DFT results

With LDA (VWN), we obtain for Cu a theoretical bandgap energy of 0.0 eV. Experiment gives it a band gap of 0 eV (a metal, no gap).
With DFT (PBE), we obtain for Mg2PBr in #156 a theoretical bandgap energy of 1.8 eV.
With HSE06@PBE, we obtain for the zinc cadmium telluride ZnCdTe2 in #115 (at 3 GPa) a theoretical bandgap energy of 1.8 eV.
Calculations on MgZnO2 in Pmn21 (-2.4% uniaxial strain along [001]) with hybrid DFT (HSE06) yield a theoretical bandgap energy of 3.4 eV. Measurements on Mg0.5Zn0.5O (alloy) find a band gap of 4.5 eV (film).
Calculations on the mercury zinc selenide HgZnSe2 in #156 (+0.5% biaxial strain in the (0001) plane) with DFT-LDA yield a theoretical bandgap energy of 0.0 eV.
With DFT-LDA, we obtain for the aluminum gallium oxide Al3GaO6 in #146 (at 4 GPa) a theoretical bandgap energy of 5.1 eV. In experiments on Al3GaO6 (alloy, R-3c), the band gap is 7.88 eV (film, XPS energy-loss onset).
Calculations on Zn2SSe in #160 with DFT (PBEsol) yield a theoretical bandgap energy of 1.4 eV.
With rSCAN, we obtain for the indium gold oxide InAuO in #67 (at 9 GPa) a theoretical bandgap energy of 0.0 eV.